Calculated properties

crystal & symmetry & method & volume [Å³ per atom] & expt. \\
\hline
SrYbBe4N4 & I422 & HSE06 hybrid DFT & 11.2 & - \\
potassium mercury carbide (K2Hg3C22) & Cmmm, no. 65 & r2SCAN meta-GGA & 13.8 & - \\
calcium copper oxide (CaCu2O4) & P4/mnc, no. 128 & r2SCAN meta-GGA & 12.5 & - \\
potassium thorium iridium silicide (KThIr3Si3) & P4/nmm, no. 129 & r²SCAN+rVV10 & 21.3 & - \\
Mg7Sc14Zr2Te28Se4 & Cmm2, no. 35 & r²SCAN+rVV10 & 30.6 & - \\
lithium lead fluoride (LiPbF3) & Pnma, no. 62 & HSE06 hybrid DFT & 12.6 & - \\
La5Y5Th5H4O20F6 & Cm, no. 8 & HSE06 hybrid DFT & 14.4 & - \\
BaHfP2 & R-3m & r2SCAN meta-GGA & 24.6 & - \\
Cr-Rh-Al compound Cr46Rh7Al6 & I4/mmm, no. 139 & r2SCAN meta-GGA & 13.1 & - \\
MgZnBeTe3 & P31 & r²SCAN+rVV10 & 27.7 & - \\
hafnium gallium lead boride (Hf3GaPbB3) & P321, no. 150 & r2SCAN meta-GGA & 15.0 & - \\
YFe11Si & Imm2 & r2SCAN meta-GGA & 13.2 & - \\
Pb4La2O7 & C2/m & r2SCAN meta-GGA & 20.5 & Pb4La2O7 (P-1): volume = 19.57 Å³/atom (293 K, diffraction) \\
ordered Na1.5Li0.5Mo3Se4 & R-3, no. 148 & r2SCAN meta-GGA & 20.8 & - \\
gold gallium oxide (AuGaO2) & R-3m, no. 166 & HSEsol & 11.7 & - \\
NaBaTeF & P4/nmm, no. 129 & r2SCAN meta-GGA & 27.6 & - \\
strontium bismuth selenide (SrBi2Se4) & R-3m, no. 166 & r²SCAN+rVV10 & 29.6 & - \\
barium tin sulfide (BaSnS2) & P21/c, no. 14 & HSE06+D3 & 28.3 & volume = 28.57 Å³/atom (diffraction) \\
ordered Hf0.5Zr0.5C & Fd-3m, no. 227 & r2SCAN meta-GGA & 12.8 & - \\
cobalt zinc gallium silicide (Co5Zn2GaSi2) & P4mm, no. 99 & r2SCAN meta-GGA & 11.1 & - \\
layered hexagonal MgMoN2 & - & HSEsol & 9.3 & volume = 9.68 Å³/atom (298 K, diffraction) \\
Sc6Hf3Ge2C6 & C2/m & r2SCAN meta-GGA & 16.0 & - \\
lithium bismuth selenide (Li7BiSe2) & Ibam, no. 72 & r2SCAN meta-GGA & 18.5 & - \\
manganese antimonide (Mn3Sb) & P63/mmc, no. 194 & r2SCAN meta-GGA & 16.5 & - \\
Y5SiTe4 & C2/m & r²SCAN+rVV10 & 28.3 & - \\
cadmium zinc beryllium sulfide (CdZnBe3S5) & P1, no. 1 & r²SCAN+rVV10 & 17.0 & - \\
ScAlGeO5 & Pbam & r2SCAN meta-GGA & 9.9 & - \\
ordered Ge0.25Si0.75 & P-3m1, no. 164 & r²SCAN+rVV10 & 20.6 & - \\
K2BaSiTe4 & P-421c, no. 114 & r²SCAN+rVV10 & 36.0 & - \\
Cs5Rb10Cu15SbO4(AsO4)9 & Cm, no. 8 & r2SCAN meta-GGA & 18.3 & - \\
TlIn2O3(OH)3 & Pmn21, no. 31 & HSE06+D3 & 10.2 & - \\
CaAu3Ta6Nb5O30 & R3, no. 146 & r2SCAN meta-GGA & 12.4 & - \\